WMoO4 (space group Cmmm), -0.75% uniaxial strain along [001] by r²SCAN → computed Eg 0.00 eV
LiTaRuPb (space group F-43m) by HLE17 → computed Eg 0.74 eV
ordered ZrSe1.75S0.25 (space group Cm) by DD-r2SCANH+SOC → computed Eg 0.95 eV
stannous telluride (space group P42/mmc) by rev-vdW-DF2 → computed Eg 0.00 eV [experiment: SnTe (phase not stated): band gap = 0.3 eV (4 K, approximate)]
Cu3 In1 O6 Y2 (space group C2/m), under 4 GPa pressure by LDA → computed Eg 1.99 eV
trilithium tantalate (space group C2/m), +2% isotropic strain within the (001) plane by DSH → computed Eg 5.75 eV [experiment: unstrained Li3TaO4 (alloy, Fm-3m): band gap = 4.65 eV]
InGaAl4N3P3 (space group Cm), +1.5% uniaxial strain along [100] by HSE → computed Eg 0.93 eV
Hg4 S3 Se3 Zn2 (space group P3m1) by AM05+U → computed Eg 0.00 eV
Ca2 O1 Te1 (space group I-42d) by GGA-PBEsol → computed Eg 2.39 eV
cooperite (platinous sulfide), +2% [100] uniaxial strain by rVV10 → computed Eg 0.18 eV [experiment: unstrained PtS (P42/mmc): band gap = 0.64 eV (thermal gap)]
O4 Rh1 Sc1 Zn1 (space group Imma), biaxially strained by +1.5% in the (100) plane, cell otherwise fixed by HISS → computed Eg 3.66 eV
In1 S5 Sc1 Te1 (space group P1) by DD-RSH-CAM+SOC → computed Eg 2.70 eV
Cl6 Cs1 Na2 Y1 (space group R3) by SOGGA11-X → computed Eg 8.18 eV
Sn5S3Se2 (space group Immm) by WC → computed Eg 0.00 eV [experiment: SnS0.60Se0.40 (alloy, Pnma): band gap = 1.13 eV (nanostructure, diffuse reflectance)]
Ir2 La1 Nb2 (space group Fmmm) by OFR2 → computed Eg 0.00 eV
Ge1 Hg1 Rb2 Se4 (space group I-4) by r²SCAN → computed Eg 1.45 eV
Hf2Mo2C3N (space group Pmmm) by HSE → computed Eg 0.00 eV
Br1 Cl1 H4 O2 Zn1 (space group Cm) by HSE → computed Eg 4.76 eV
trigonal silver(I) dicyanamide (space group P3121) by HSE → computed Eg 4.53 eV
Li1 Pt1 Ta1 Zn1 (space group F-43m) by HSE → computed Eg 1.20 eV
Ba1 Bi1 Ga1 (space group P3m1) by HSE → computed Eg 0.43 eV
ordered K0.5Cs0.5MgP (space group P4mm) by HSE → computed Eg 2.13 eV
Cd3 Li1 Pt4 (space group I4/mmm), using the Cd3Pt4In cell parameters by r²SCAN → computed Eg 0.00 eV
C1 Mo1 W1 (space group P-3m1) by r²SCAN → computed Eg 0.00 eV
Lu1 Nb1 S4 (space group C2/c) by rVV10 → computed Eg 0.22 eV
Ba1 Bi1 O6 Sb1 (space group P312) by HSE → computed Eg 3.33 eV
Ga3 P2 Sb1 (space group I-4m2), under 1.5 GPa pressure by DD-PBE0 → computed Eg 0.94 eV [experiment: Ga3 P2 Sb1 (alloy, F-43m): band gap = 1.7 eV (film, spectroscopic ellipsometry)]
Ruddlesden-Popper Ba2ZrO4 (space group I4/mmm), -4.5% biaxial strain in the (001) plane, other dimensions held by HSE → computed Eg 4.78 eV
Ag1 Pd1 Sc1 Zn1 (space group Imm2) by GGA-PBEsol → computed Eg 0.00 eV
Al1 B3 N4 (space group P-43m) by HSE06@PBE → computed Eg 5.00 eV
Al6 As4 P1 Sb1 (space group Pmm2) by LDA → computed Eg 0.97 eV
Al2 As1 In1 Sb2 (space group P3m1), using the InGa2AsSb2 cell parameters by HSE → computed Eg 0.42 eV